Computed values

| Crystal | Space group | lab value | Method | Result |
|---|---|---|---|---|
| BaCl2F2Sr | Imma | - | SevenNet-l3i5 (machine-learned potential) | arithmetic mean of the Voigt and Reuss shear moduli 16.89 GPa; aggregate Young's modulus Y (VRH) 44.47 GPa; ω_max(Γ) of the simulation cell 298.2 cm⁻¹; energy of mixing ΔE_mix (reference states: SrFCl and BaFCl, both in space group P4/nmm) 10.96 meV atom⁻¹; ν_VRH 0.316; polycrystalline longitudinal elastic wave velocity vl 3.910 km/s |
| Hf4Se7Te | Pm | - | PBE+D3(BJ) | arithmetic mean of the Voigt and Reuss shear moduli 25.32 GPa; aggregate Young's modulus Y (VRH) 60.79 GPa; ν_VRH 0.200 |
| PdPtSi2 | Pmn21 | - | MACE-MPA-0 (machine-learned potential) | arithmetic mean of the Voigt and Reuss shear moduli 64.80 GPa; aggregate Young's modulus Y (VRH) 172.0 GPa |
| CNNbTi | I-4m2 | CNNbTi (alloy, Fm-3m): Young's modulus = 460 GPa (sound velocity), Poisson's ratio = 0.22 (sound velocity) | PET-MAD-S 1.6 (machine-learned potential) | arithmetic mean of the Voigt and Reuss shear moduli 155.9 GPa; aggregate Young's modulus Y (VRH) 387.9 GPa; ω_max(Γ) of the simulation cell 667.6 cm⁻¹; energy of mixing ΔE_mix (reference states: TiNbN2 and TiNbC2, both in space group P4/mmm) -29.80 meV atom⁻¹; ν_VRH 0.244; polycrystalline longitudinal elastic wave velocity vl 8.378 km/s |